First-principles data

KLuSnO4 [Pmc21]
functional: r2SCAN+rVV10
magnetization M: 0.00 μB per atom

trigonal V2InK3O8 [P-3m1]
functional: r2SCAN
V/N: 15.5 Å³ per atom

3R-silver cobaltite
functional: r2SCAN+rVV10
calculated minimum direct energy gap: 1.31 eV

orthorhombic Mg2CaF6 [Pnma]
functional: r2SCAN
D_calc: 3.18 g/cm^3
energy above the lowest-energy combination of other phases: 15 meV per atom
energy of cohesion: 5.15 eV/atom

trigonal La2PI2 [P-3m1]
functional: vdW-DF3-opt2
D_calc: 5.40 g/cm^3
energy above the lowest-energy combination of other phases: -47 meV per atom
DOS at E_F: 0.38 per eV per atom

AlZr3C2 MAX phase [P63/mmc], He_{i} center
functional: PBEsol
E_bind (single He interstitial): -1.06 eV
relaxation volume Ω_rel of an interstitial helium atom: 2.8 Å3
M_tot(host cell + one He atom) − M_tot(host cell): 0.00 μ_B

trigonal Zn3MgPbCl12 [P312]
functional: rev-vdW-DF2
magnetization M: 0.00 μB per atom

H–Si–Si(O)–OH dimers at −1.7% strain
functional: VASP (PBE, initial state)
O(1s) core-electron binding energy shift: -0.17 eV
right-atom Si 2p BE shift: 0.70 eV

Si: silicon with 2 C and 1 O added, and 1 Si removed, structure c982c6
functional: r2SCAN
ΔE vs. initial structure: -0.80 eV

silver-doped SnS with a dopant concentration of 10^19.7 cm⁻³, annealed at 350 °C after growth at 500 °C, an anion share of 1 and a hydrogen partial pressure of 10^−4 bar
functional: VASP (PBEsol)
remark: hydrogen from H2 or its compound with the anion, whichever gives it the lower chemical potential; in holes, at the solubility limit
doping limit in cm⁻³ (log10): 19.80

monoclinic LuCCl [C2/m], compare: mixture
functional: RPBE against the same mixture
energy above the competing-phase mixture (RPBE): 101 meV per atom

SmPt3Si [P4mm], (111) surface
functional: r2SCAN
surface energy γ: 1.31 J/m2

monoclinic PbHF3 [P21/m]
functional: HSE06
calculated bandgap: 5.78 eV

KZr3Se4 [P-6m2]
functional: r2SCAN
V/N: 22.4 Å³ per atom

tetragonal CaBaLi2H6 [P4/mmm]
functional: PBEsol
formation enthalpy: -0.55 eV/atom

Th3In [Pm-3m]
functional: PBE
magnetization M: 0.00 μB per atom

cubic MnMg2LiH6 [Fm-3m]
functional: r2SCAN
magnetization M: 0.00 μB per atom

silicon alloyed with 23% germanium and grown at 700 °C with 10^19 zinc atoms per cubic centimeter
functional: HSE (25% exact exchange in Si, 33% in Ge) defect energies with mass action
log10 of the hole concentration in cm⁻³: 17.54
log10 of the compensating charge concentration in cm⁻³: 14.32
supersaturation Δμ: 0.771 eV

monoclinic ZnPbNa2O4 [P2/m]
functional: r2SCAN+rVV10
formation enthalpy: -1.54 eV/atom

hexagonal Cu2Tb2Te [P-6m2]
functional: r2SCAN
formation enthalpy: -0.80 eV/atom

monoclinic NiBaKF7 [P21/m]
functional: r2SCAN+U
D_calc: 4.03 g/cm^3
energy above the lowest-energy combination of other phases: 37 meV per atom

monoclinic InPt2Sr2 [C2/c]
functional: r2SCAN
V/N: 25.2 Å³ per atom
experiment: volume = 24.86 Å³/atom (diffraction)

CrB-type vanadium monoboride, (131)-oriented surface
functional: PBE
surface energy γ: 3.72 J/m2

monoclinic AgCa2Si [C2/m]
functional: r2SCAN
D_calc: 3.50 g/cm^3
energy above the lowest-energy combination of other phases: 44 meV per atom
energy of cohesion: 3.35 eV/atom
DOS at E_F: 0.35 per eV per atom

orthorhombic Al5Zr3Sb2 [Cmmm], (010)-oriented surface
functional: r2SCAN
work function: 4.26 eV

tetragonal ditantalum boride [I4/mcm], (112)-oriented surface
functional: r2SCAN
work function: 3.37 eV

tetragonal In2ZnTe2O10 [P-421m]
functional: HSE06+D3
calculated minimum direct energy gap: 1.85 eV
D_calc: 6.76 g/cm^3
energy above the lowest-energy combination of other phases: 36 meV per atom

trigonal barium metaantimonate [P-31m]
functional: r2SCAN
magnetization M: 0.00 μB per atom

hexagonal ThY2Te3 [P-6m2]
functional: r2SCAN+rVV10
formation enthalpy: -1.45 eV/atom

orthorhombic potassium magnesium trichloride
functional: r2SCAN+rVV10
self-trapping energy E_ST of a hole: 0.81 eV
STH level depth: 2.46 eV
self-trapped hole (STH) migration energy: 0.21 eV

monoclinic SrBaP2O7 [P21]
functional: r2SCAN+rVV10
formation enthalpy: -3.04 eV/atom

orthorhombic PICl4 [Pbcm]
functional: HSE06+D3
calculated bandgap: 2.95 eV